Ca₄IrSn₁₂ [Im3̄m] by r²SCAN => average volume per atom 26.1 Å³/atom
Tl₄ZrO₄ [P1̄] by r²SCAN => average volume per atom 22.0 Å³/atom
Ti₄Ta₇WRe₃Al [Fm3̄m] by GGA-PBEsol => average volume per atom 16.2 Å³/atom
Ag₂Nb₃O₇F₃ [Cc] by r2SCAN+rVV10 => average volume per atom 13.4 Å³/atom
K₂₇Li₅Si₃₂ [R3], no spin by r2SCAN+rVV10 => average volume per atom 29.8 Å³/atom
K5AuSe2 [I4/mcm] by r2SCAN+rVV10 => average volume per atom 30.3 Å³/atom
Nd₂₄C₂O₃₅ [P1̄] by r²SCAN => average volume per atom 15.6 Å³/atom
Hf2Al2PbC3 [R-3m] by r²SCAN => average volume per atom 14.9 Å³/atom
Ag₂MgHfO₄ [C2/c] by r²SCAN => average volume per atom 13.5 Å³/atom
Ra₂P [R3̄m] by r2SCAN+D4 => average volume per atom 54.6 Å³/atom
K₄NiPtC₄ [P3̄m1] by r2SCAN+rVV10 => average volume per atom 22.5 Å³/atom
GeSi₇ [P4̄3m] by r²SCAN => average volume per atom 20.4 Å³/atom
AgRhO₃ [P1̄] by r2SCANh => average volume per atom 12.6 Å³/atom
In4SbAs3 [P21/m] by r2SCAN+rVV10 => average volume per atom 29.4 Å³/atom
RhAsSe [R3̄] by r2SCAN+rVV10 => average volume per atom 17.6 Å³/atom
Rb₂Sc₆Se₉ [P3̄1m] by r²SCAN => average volume per atom 26.3 Å³/atom
HgBrCl [Pnma] by r2SCAN+rVV10 => average volume per atom 28.9 Å³/atom
RbLiO [P4/nmm] by HSE => average volume per atom 17.0 Å³/atom; vs observed: RbLiO (Pnma): volume 17.11 Å³/atom (diffraction)
CuPd7S8 [P-4] by r²SCAN => average volume per atom 17.3 Å³/atom
ZrTiFeNiSb2 [R3m] by r2SCAN+rVV10 => average volume per atom 17.7 Å³/atom
gamma-copper pyrovanadate by r2SCAN+U+rVV10 => average volume per atom 12.7 Å³/atom; vs observed: volume 12.24 Å³/atom (diffraction)
W₂ReSi₆ [C222] by r²SCAN => average volume per atom 13.3 Å³/atom
Sr₇CuPd₈F₄₈ [P1̄] by HSE => average volume per atom 16.2 Å³/atom
PdAu₃S₄ [Cmmm] by r²SCAN => average volume per atom 21.2 Å³/atom